First-principles data

| Crystal | Space group | Case | measured | Theory | Remark | Result |
|---|---|---|---|---|---|---|
| Ba3FeTa2O9 | P-3m1 | +3% biaxial strain in the (0001) plane, other dimensions held | - | r2SCAN | doubtful: the run may have ended in a false, metastable or unconverged electronic or spin state | density of states within about 0.4 eV of the Fermi level 0.235 states/eV per atom; spin polarisation near the Fermi level -100 % |
| ZrAu2Al | Fm-3m | - | - | PET-OMAD-S (machine-learned potential) | - | volume 17.7 Å³/atom |
| Mo2GaC MAX phase | P63/mmc | -2.4% uniaxial strain along [0001], other dimensions held | - | LDA+SOC | - | density of states within about 0.2 eV of the Fermi level 0.566 states/eV per atom |
| Cd3Hg2ZnTe6 | P3m1 | +0.8% biaxial strain in the (0001) plane | - | r2SCAN | - | volume 34.6 Å³/atom |
| rocksalt titanium carbide | - | - | longitudinal speed of sound = 10.09 km/s (ceramic, 96% dense, pulse-echo ultrasonic), transverse speed of sound = 6.1 km/s (ceramic, 96% dense, pulse-echo ultrasonic), Debye temperature = 845 K (calorimetric) | GFN1-xTB (tight binding) | - | longitudinal speed of sound in a polycrystal 9.515 km/s; transverse speed of sound in a polycrystal 5.254 km/s; elastic Debye temperature 814.4 K |
| CaCrRh2 | P4/mmm | at 12 GPa | - | WC | - | computed band gap 0.00 eV |
| Nb4Pt3Rh | Pmmm | - | - | r2SCAN | - | energy of formation -0.67 eV/atom |
| VWS4 | C2/m | - | - | r2SCAN+D3(BJ) | - | computed band gap 0.00 eV |
| FePd4Au | Pmmm | spins up-down-up-down | - | LDA | - | largest spin moment on one atom 3.049 μB; energy relative to the parallel start 78.52 meV per Fe atom |
| YZnPb | P63/mmc | -1.5% biaxial strain in the (11-20) plane | - | WC | - | density of states within about 0.4 eV of the Fermi level 0.202 states/eV per atom |
| Ni7Sn | P-6m2 | -3.6% biaxial strain in the (0001) plane, other dimensions held | - | r2SCAN | - | mean distance to the nearest neighbour 2.409 Å; shortest distance from Sn to its first shell of neighbours 2.455 Å; longest distance from Sn to its first shell of neighbours 2.547 Å |
| Fe2Co2Pd3 | R3m | - | - | PBEsol | - | density of states within about 0.2 eV of the Fermi level 1.140 states/eV per atom; spin polarisation near the Fermi level -65.39 %; largest spin moment on one atom 2.822 μB |
| C3H3IO2 | Cmce | at 2 GPa | - | r2SCAN+rVV10 | - | hole mass (harmonic mean over directions) 2.166 m_e |
| BaWPO6 | P312 | - | - | r2SCAN | - | volume 13.8 Å³/atom |
| Au5Al | P4/mmm | - | - | optB88-vdW | - | density of states within about 0.2 eV of the Fermi level 0.301 states/eV per atom |
| C6H16CoN10O8 | P-1 | +3.6% biaxial strain in the (001) plane | unstrained C6H16CoN10O8 (P-1): volume = 8.76 Å³/atom (193 K, diffraction) | r2SCAN+D3(BJ) | - | volume 8.8 Å³/atom |